DFT results

Task: estimate the GW (G₀W₀@r2SCAN) result for triclinic VSi19CN29H10 in No. 1 (start: r²SCAN).
Answer: calculated bandgap energy 2.22 eV

Task: estimate the LAK result for Rb4Al4Si19 in R3c.
Answer: calculated bandgap energy 1.10 eV

Task: estimate the r2SCAN result for monoclinic Sc4BN5 in No. 14.
Answer: calculated bandgap energy 0.48 eV

Q: What does r2SCAN give for tetragonal AlNb2O6 in No. 136?
A: The calculated bandgap energy is 0.80 eV.

In experiments on MnCr2O4 (Fd-3m), the band gap is 2.5 eV (single crystal, 10 K, optical conductivity onset from reflectivity).
Task: estimate the HSE06 result for MnCr2O4 in Fd-3m.
Answer: calculated bandgap energy 3.82 eV

Task: estimate the r2SCAN result for orthorhombic PtSiO4 in No. 74.
Answer: calculated bandgap energy 1.52 eV

Q: What does r2SCANh give for tetragonal LaMg2H7 in No. 92?
A: The calculated bandgap energy is 3.59 eV.

Q: What does r2SCAN give for rhombohedral ordered BaSn0.5Ge0.5O3 in No. 166?
A: The calculated bandgap energy is 1.80 eV.

Q: What does r2SCAN+rVV10 give for monoclinic ZrW2O7 in No. 14?
A: The calculated bandgap energy is 0.70 eV.

Q: What does HSE06 give for rhombohedral ordered Cs0.5Rb0.5Au in No. 166?
A: The calculated bandgap energy is 2.54 eV.

Q: What does r2SCAN give for monoclinic Zr3Cu5 in No. 4?
A: The calculated bandgap energy is 0.00 eV.

Task: estimate the HSE06 result for rhombohedral Cs3Au3Bi2 in No. 166.
Answer: calculated bandgap energy 1.63 eV